Computed values

Task: estimate the r2SCAN+U result for rhombohedral cobalt orthotellurate [R3].
Answer: ρ 6.15 g/cm3 and decomposition energy ΔE<sub>d</sub> (compound minus competing phases) 7 meV atom⁻¹

Q: What does HSE06 give for trigonal Bi<sub>4</sub>SnTe<sub>7</sub> [P-3m1]?
A: The computed energy gap is 0.68 eV.

Q: What does r2SCAN+rVV10 give for orthorhombic Cs<sub>2</sub>Zn<sub>3</sub>Se<sub>4</sub> [Ibam]?
A: The mean atomic volume is 28.1 Å³ per atom.

Task: estimate the r2SCAN result for orthorhombic dysprosium manganite [Pnma].
Answer: mean atomic volume 11.2 Å³ per atom
Measurements on DyMnO3 (Pnma) find a volume of 11.38 Å³/atom (diffraction).